DFT results

- cadmium(II) chloride, 2D form: HSE06@PBE electron affinity 3.65 eV
- rhombohedral scandium(III) oxide(0001) (space group R-3c, #167), 9.6 Å thick film: GGA-PBE electron affinity 3.84 eV
- HfO2 (space group C2/m), (100) surface, 18.9 Å film: r²SCAN electron affinity 1.85 eV; vs expt.: HfO2 (phase not stated): electron affinity = 2.5 eV
- hexagonal trisodium bismuthide(0001) (space group P6_3/mmc, #194), 19.3 Å thick film: MS2 electron affinity 2.70 eV
- orthorhombic indium gallium antimonide InGaSb2(100) (space group Pmn2_1, #31), 4.5 Å thick film: GGA-PBE electron affinity 3.79 eV
- hexagonal La2O3 (space group P-3m1), (11-20) surface, 3.9 Å film: GGA-PBE electron affinity 1.34 eV; vs expt.: La2O3 (P-3m1): electron affinity = 1.9 eV
- In2TeSe (space group R3m), sheet, 2 layers: PW91 (remark: doubtful) electron affinity 4.34 eV
- trigonal scandium indium aluminum nitride ScInAlN3(11-20) (space group P3m1, #156), 7.8 Å thick film: GGA-PBEsol electron affinity 3.89 eV
- rhombohedral gallium aluminum phosphide GaAlP2(11-20) (space group R3m, #160), 7.7 Å thick film: PW91 electron affinity 4.32 eV
- β-indium(II) selenide (space group P6_3/mmc, #194), 2D form, 3 ML: r2SCAN+rVV10 electron affinity 4.53 eV; vs expt.: InSe (layered, R3m): electron affinity = 4.45 eV (few layers)
- anti-CdCl2-type cesium monoxide(11-20), 18.6 Å thick film: r²SCAN electron affinity 0.99 eV; vs expt.: Cs2O (R-3m): electron affinity = 0.6 eV (n-type)
- hexagonal titania(11-20) (space group P6_222, #180), 6.7 Å thick film: GGA-PBE electron affinity 4.16 eV; vs expt.: TiO2 (phase not stated): electron affinity = 4.1 eV (from conduction band minimum versus vacuum)
- α-quartz GeO2 (space group P3221), (0001) surface, 9.6 Å film: HSE06@PBE electron affinity 4.35 eV
- hexagonal YSeH(11-20) (space group P-6m2, #187), 5.7 Å thick film: LAK electron affinity 3.05 eV
- α-rhodium sesquioxide(0001), 6.9 Å thick film: GGA-PBEsol electron affinity 4.62 eV
- monoclinic GeSiO4(100) (space group P2_1, #4), 4.4 Å thick film: HSE06@PBE electron affinity 3.60 eV
- rhombohedral Al2CTe(11-20) (space group R3m, #160), 7.3 Å thick film: GGA-PBE electron affinity 3.86 eV
- rhombohedral CdHgSSe(11-20) (space group R3m, #160), 8.5 Å thick film: HSE03 electron affinity 4.36 eV
- cubic cadmium(II) oxide(110) (space group F-43m, #216), 5.5 Å thick film: optB88-vdW electron affinity 5.02 eV
- CsCl-type rubidium iodide(110), 15.4 Å thick film: HSE electron affinity 1.42 eV; vs expt.: RbI (Fm-3m): electron affinity = 1.1 eV
- monoclinic BaSeS(010) (space group Cc, #9), 9.6 Å thick film: GGA-PBEsol electron affinity 3.01 eV
- antifluorite dipotassium selenide(111), 12.9 Å thick film: DFT-LDA electron affinity 1.57 eV
- stishovite (SiO2) (space group P42/mnm), (100) surface, 10.5 Å film: MS2 electron affinity 3.59 eV; vs expt.: SiO2 (amorphous): electron affinity = 0.9 eV (300 K, approximate)
- rhombohedral BiSbSe3 (space group R3m, #160), 2D form, 3 ML: PBEsol+D3(BJ) (remark: doubtful) electron affinity 5.09 eV
- indium aluminum selenide InAlSe2, 2D form: r²SCAN (remark: doubtful) electron affinity 4.33 eV
- monoclinic InAlPAs(010) (space group Cc, #9), 8.2 Å thick film: GGA-PBEsol electron affinity 4.08 eV
- V2ClF2Br3, 2D form: r2SCAN+rVV10 (remark: doubtful) electron affinity 6.12 eV
- monoclinic GaAlO3(001) (space group C2/m, #12), 11.0 Å thick film: PBE0@PBE electron affinity 4.38 eV
- zinc-blende ZnTe(110), 6.6 Å thick film: HSE electron affinity 3.34 eV; vs expt.: ZnTe (cubic, F-43m): electron affinity = 3.5 eV
- 2H-WS2 (space group P63/mmc), sheet, 3 layers: vdW-DF2 electron affinity 4.62 eV; vs expt.: WS2 (R3m): electron affinity = 3.62 eV (film, 1 layer, inverse photoemission with UPS)
- α-magnesium dihydride(100) (space group P4_2/mnm, #136), 20.1 Å thick film: HSE electron affinity 2.47 eV
- magnesia, (001) surface slab, ~8 Å thick, outermost Mg replaced by Cd: PBE+D3 electron affinity 2.51 eV